Computed values

Within rev-vdW-DF2, trigonal Bi$_2$In$_2$Te$_5$ in P-3m1 is found to have a volume per atom of 32.8 Å³/atom.
Experimentally, PbTeO3 (C2/c) has a volume of 17.46 Å³/atom (295 K, diffraction). tetragonal PbTeO$_3$ in P4$_1$ was studied in r²SCAN+rVV10, where its volume per atom equals 16.7 Å³/atom.
Within r²SCAN, tetragonal Zr$_4$PtGa in P4/mcc is found to have a volume per atom of 20.4 Å³/atom.
Within r²SCAN, cubic La$_2$Sn$_2$O$_7$ in Fd-3m is found to have a volume per atom of 14.0 Å³/atom.
orthorhombic NbCrAl in Amm2 was studied in LDA, where its volume per atom equals 14.1 Å³/atom.
Within r²SCAN, orthorhombic CuCd$_2$InS$_4$ in Pmn2$_1$ is found to have a volume per atom of 23.2 Å³/atom.
Lu7Bi8AlO32 in C2 was studied in B3LYP, where its volume per atom equals 13.5 Å³/atom.
orthorhombic La$_6$Ir$_3$Pd in Amm2 was studied in r²SCAN, where its volume per atom equals 26.4 Å³/atom.
tetragonal BaAg$_2$Bi$_2$ in P4/nmm was studied in r²SCAN, where its volume per atom equals 29.4 Å³/atom.
Within HSE, Cu2ZnGeTe2Se2 in C2 is found to have a volume per atom of 24.7 Å³/atom.
As measured, MgVO3 (Cmmm) has a volume of 13.88 Å³/atom (diffraction). Within r²SCAN, orthorhombic MgVO$_3$ in Cmcm is found to have a volume per atom of 13.8 Å³/atom.
monoclinic Ag$_8$Zn$_4$MnSc$_3$F$_{28}$ in Pm was studied in r²SCAN, where its volume per atom equals 13.8 Å³/atom.
Experiment gives PdSb (P63/mmc) a volume of 20.10 Å³/atom (diffraction). Within r²SCAN+rVV10, sudburyite (PdSb) in P6$_3$/mmc is found to have a volume per atom of 20.4 Å³/atom.
orthorhombic Al$_2$SnO$_5$ in Cmcm was studied in r²SCAN+rVV10, where its volume per atom equals 10.9 Å³/atom.
In the lab, MnCoSi (Pnma) shows a volume of 12.34 Å³/atom (diffraction). TiNiSi-type MnCoSi was studied in r²SCAN, where its volume per atom equals 12.0 Å³/atom.
monoclinic FeCo$_6$Si$_3$ in P2$_1$/m was studied in r²SCAN, where its volume per atom equals 10.7 Å³/atom.
Within r²SCAN, L10 PtCd is found to have a volume per atom of 17.0 Å³/atom.
SrMg3Zn12Te16 in I-4m2 was studied in HSEsol, where its volume per atom equals 30.0 Å³/atom.
orthorhombic Mg$_2$ZnS$_3$ in Fdd2 was studied in r²SCAN, where its volume per atom equals 21.6 Å³/atom.
hexagonal Hf$_{36}$Al$_{18}$BN$_{18}$ in P-6m2 (spin-unpolarized) was studied in r²SCAN, where its volume per atom equals 15.5 Å³/atom.
Within r²SCAN, orthorhombic NiHf$_{23}$N$_{12}$ in Pmm2 is found to have a volume per atom of 15.2 Å³/atom.
Within r²SCAN, tetragonal Ba$_2$BiF$_2$ in I4/mmm is found to have a volume per atom of 28.2 Å³/atom.
Within HSE06+D3, orthorhombic Ag$_2$GeTe$_2$Se in Cmc2$_1$ is found to have a volume per atom of 27.9 Å³/atom.
As measured, ZnWO4 (P2/c) has a volume of 11.03 Å³/atom (diffraction). monoclinic ZnWO$_4$ in C2/m was studied in r²SCAN, where its volume per atom equals 13.5 Å³/atom.
As measured, NaGaSi2O6 (C2/c) has a volume of 10.44 Å³/atom (diffraction). Ga-jadeite (NaGaSi$_2$O$_6$) was studied in HSE, where its volume per atom equals 10.5 Å³/atom.
trigonal Hf$_2$CH$_2$ in P-3m1 was studied in r²SCAN, where its volume per atom equals 10.2 Å³/atom.
Within r²SCAN, AlFe$_{2}$Tm in Pmma is found to have a volume per atom of 16.7 Å³/atom.
rhombohedral Tb$_2$Co$_2$Ni$_{15}$ in R-3m was studied in r²SCAN, where its volume per atom equals 12.3 Å³/atom.
CaRu6P4 in P-6m2 was studied in r²SCAN, where its volume per atom equals 13.9 Å³/atom.
trigonal Sc$_3$As$_2$S in P-3m1 was studied in r²SCAN, where its volume per atom equals 19.6 Å³/atom.
Measurements on La2W2O9 (P-1) find a volume of 13.37 Å³/atom (293 K, diffraction). Within r²SCAN, La2W2O9 in P-1 is found to have a volume per atom of 13.5 Å³/atom.
Experiment gives Y6FeSb2 (P-62m) a volume of 26.85 Å³/atom (diffraction). Within r²SCAN+rVV10, hexagonal Y$_6$FeSb$_2$ in P-62m is found to have a volume per atom of 27.2 Å³/atom.